DFT results

CdNiO4 in Imma, No. 74, at a pressure of 3 GPa
functional: DFT (LDA)
V/N: 12.9 Å3/atom

molybdenum(IV) telluride, two-dimensional crystal, ε_biax = +6% in plane
functional: PET-MAD-S 1.6 (machine-learned potential)
elastic strain energy: 70.90 meV/atom
average in-plane stress (tensile positive): 4.297 N/m

AlCu in P-6m2, No. 187, with the lattice vectors of TiCu
functional: DFT-PBEsol
N(E) within ~0.2 eV of E_F: 0.285 states/eV per atom
mean carrier speed at the Fermi energy: 9.406 10⁵ m/s

BiTaSe4 in I41/a
functional: PET-MAD-S 1.6 (machine-learned potential)
remark: without LO-TO splitting
maximum zone-center phonon frequency (no LO-TO splitting): 248 cm⁻¹

Al2AsGaP2 in P3m1, No. 156, under biaxial strain of -1.5% in the (10-10) plane
functional: DFT-PBE
lattice parameter c: 9.523 angstrom
theoretical density: 3.386 g/cc
average nearest-neighbor distance ⟨d_NN⟩: 2.380 angstrom
minimum first-shell coordination distance d_min of Ga: 2.364 angstrom
first-shell Ga bond distance (max.): 2.440 angstrom
ε_zz (z normal to the (10-10) plane): 0.948 %

CsCl-type SiRu in Pm-3m
functional: DFT-PBE
theoretical density: 8.485 g/cc
average nearest-neighbor distance ⟨d_NN⟩: 2.542 angstrom
lattice parameter along the a axis: 2.935 angstrom
mean distance between the silicon site and the 8 closest atoms: 2.542 angstrom
experiment: density = 8.5 g/cm³ (β, B2), a = 2.909 Å (CsCl type)

O6SSeSr2 in Pm, No. 6
functional: SevenNet-l3i5 (machine-learned potential)
bulk modulus B_0: 44 GPa

AlAs2Ga2N in P3m1, No. 156
functional: DFT-PBE
theoretical density: 4.810 g/cc
average nearest-neighbor distance ⟨d_NN⟩: 2.222 angstrom
lattice parameter along the a axis: 3.753 angstrom
lattice parameter c: 9.349 angstrom
mean distance between the nitrogen site and the 4 closest atoms: 2.156 angstrom

NbMoN2 in P-6m2, +2% biaxial strain in the (0001) plane
functional: DFT-r2SCAN
V/N: 10.8 Å3/atom

Ag2MnO4Si in P-3m1, No. 164, (0001) in-plane biaxial strain of +4.5%, no out-of-plane cell relaxation
functional: PBE+D3(BJ)
total magnetic moment per atom: 0.35 Bohr magnetons per atom

Hf3O8Zr in Cmmm, No. 65, at a pressure of 7.5 GPa
functional: DFT-PBE
V/N: 10.6 Å3/atom

HfMoSi in Pnma, No. 62
functional: DFT (LDA)
N(E) within ~0.4 eV of E_F: 0.438 states/eV per atom

γ-Ca2SiO4 in Pnma, -2% biaxial strain in the (100) plane
functional: DFT-PBEsol
V/N: 13.4 Å3/atom
experiment: unstrained Ca2SiO4 (Pnma): volume = 14.02 Å³/atom (diffraction)

carbon, two-dimensional crystal, ε_biax = -1.6% in plane
functional: LCBOP (force field)
remark: without LO-TO splitting
maximum zone-center phonon frequency (no LO-TO splitting): 1659 cm⁻¹

tantalum mononitride in I4_1md, No. 109, under biaxial strain of -1.5% in the (110) plane
functional: DFT (LDA)
calculated band gap E_g: 0.58 eV
experiment: unstrained TaN (ε, hexagonal, P-62m): band gap = 0 eV (a metal, no gap)

N4TaW3 in P-3m1, No. 164
functional: DFT-r2SCAN
remark: doubtful: it includes the strain energy of another functional's geometry
formation energy per atom: -0.49 eV per atom

Mg8S5Se3 in P3m1
functional: MACE-MPA-0 (machine-learned potential)
formation energy per atom: -1.35 eV per atom

Au8WSSe6 in P3m1, on the lattice of In8WSSe6
functional: rVV10
N(E) within ~0.4 eV of E_F: 0.760 states/eV per atom

NbP2Ta in Imm2, No. 44
functional: DFT-PBE
remark: doubtful: it includes the strain energy of another functional's geometry
formation energy per atom: -1.00 eV per atom

Ni4AgCuSn2 in R-3m, +2.25% uniaxial strain along [0001], other dimensions held
functional: DFT (LDA)
N(E) within ~0.2 eV of E_F: 0.529 states/eV per atom

phosphorus(III) bromide in P6_3, No. 173, under biaxial strain of -0.5% in the (0001) plane
functional: PBE0
calculated direct gap E_g,dir: 4.753 eV

Re2Se3Te in P-3m1, No. 164
functional: optB88-vdW
calculated band gap E_g: 0.00 eV

PtMgPb in Imma
functional: DFT-PBE
N(E) within ~0.2 eV of E_F: 0.340 states/eV per atom

4H-germanium in P6_3/mmc, No. 194, under biaxial strain of -1% in the (0001) plane
functional: GFN1-xTB (tight binding)
elastic strain energy: 2.212 meV/atom
⟨σ_∥⟩ (tension positive): -1.453 GPa

Al2As3GaInSb in P2_1, No. 4, at a pressure of 4.5 GPa
functional: PET-MAD-S 1.6 (machine-learned potential)
V/N: 24.0 Å3/atom

tetragonal perovskite lead titanium oxide
functional: GW (G0W0@LDA)
calculated band gap E_g: 3.42 eV

KSrCoO3 in Cmce
functional: PBE+U
total magnetic moment per atom: 0.00 Bohr magnetons per atom

C2CrTa in P4/mmm, No. 123, with the lattice vectors of TaMoC2
functional: DFT-PBE
total magnetic moment per atom: 0.58 Bohr magnetons per atom

Bi2NbO8Ta in Pm, No. 6
functional: optB88-vdW
remark: doubtful: it includes the strain energy of another functional's geometry
formation energy per atom: -2.26 eV per atom

pyrochroite H2MnO2 in P-3m1, No. 164
functional: rev-vdW-DF2
remark: not the ground state
theoretical density: 3.343 g/cc
average nearest-neighbor distance ⟨d_NN⟩: 1.223 angstrom
lattice parameter along the a axis: 3.324 angstrom
lattice parameter c: 4.618 angstrom
mean distance between the manganese site and the 6 closest atoms: 2.198 angstrom
experiment: density = 3.258 g/cm³, a = 3.34 Å (brucite type)

cubic ferrosoferric oxide, under biaxial strain of +0.8% in the (001) plane
functional: DFT-PBEsol
largest atomic spin magnetic moment: 3.358 Bohr magnetons
elastic strain energy: 0.873 meV/atom
⟨σ_∥⟩ (tension positive): 1.671 GPa
experiment: unstrained Fe3O4 (Fd-3m): ordered moment = 4 μB (powder, for Fe, 298 K, A (tetrahedral) site, room temperature uncertain)

MnSn2 in I4/mcm
functional: PET-OMat-S (machine-learned potential)
formation energy per atom: -0.04 eV per atom
experiment: formation enthalpy = -27.4 kJ/mol (tetragonal, 298 K)